Calculated properties

With HSE06 hybrid DFT, we obtain for tetragonal Zn5Cu4 [No. 139] a V/N of 13.2 Å3/atom. With DFT-LDA, we obtain for cubic LiZnSb a V/N of 20.0 Å3/atom. Calculations on rhombohedral Zn4S3Te [No. 160] (-4.5% uniaxial strain along [0001]) with PBE0 yield a V/N of 21.5 Å3/atom. Calculations on cubic TaPtGa [No. 216] with DFT-LDA yield a V/N of 17.5 Å3/atom. Calculations on tetragonal PdAuSn4 [No. 123] with DFT (PBEsol) yield a V/N of 23.5 Å3/atom. Calculations on orthorhombic TaZrMo2P4 [No. 25] with mBEEF yield a V/N of 15.4 Å3/atom. Calculations on monoclinic LiAuP2 [No. 8] with AM05 yield a V/N of 19.0 Å3/atom. Calculations on trigonal HfZrMoTe6 [No. 156] with BEEF-vdW yield a V/N of 29.9 Å3/atom. Calculations on hexagonal KCdSb [No. 194] with DFT (PBEsol) yield a V/N of 33.3 Å3/atom. Calculations on trigonal BaLaPd2P2 [No. 164] with DFT (PBEsol) yield a V/N of 22.0 Å3/atom. With DFT-LDA, we obtain for hexagonal WH [No. 194] a V/N of 8.6 Å3/atom. With PET-OMAD-S (machine-learned potential), we obtain for monoclinic Hf3N4 [No. 12] a V/N of 12.9 Å3/atom. Experiment gives Hf3N4 (I-43d) a volume of 10.75 Å³/atom (diffraction). Calculations on rocksalt SnTe (-1.5% uniaxial strain along [001]) with PET-MAD-S 1.6 (machine-learned potential) yield a V/N of 32.2 Å3/atom. Experimentally, unstrained SnTe (Fm-3m) has a volume of 31.45 Å³/atom (diffraction). With r2SCAN meta-GGA, we obtain for tetragonal La4Pd3O8 [No. 139] (+0.8% biaxial strain in the (001) plane) a V/N of 14.8 Å3/atom. Calculations on Si2Ge3C [Imm2] with r2SCAN meta-GGA yield a V/N of 17.9 Å3/atom. With r²SCAN+D3(BJ), we obtain for rhombohedral YOI [No. 166] a V/N of 23.5 Å3/atom.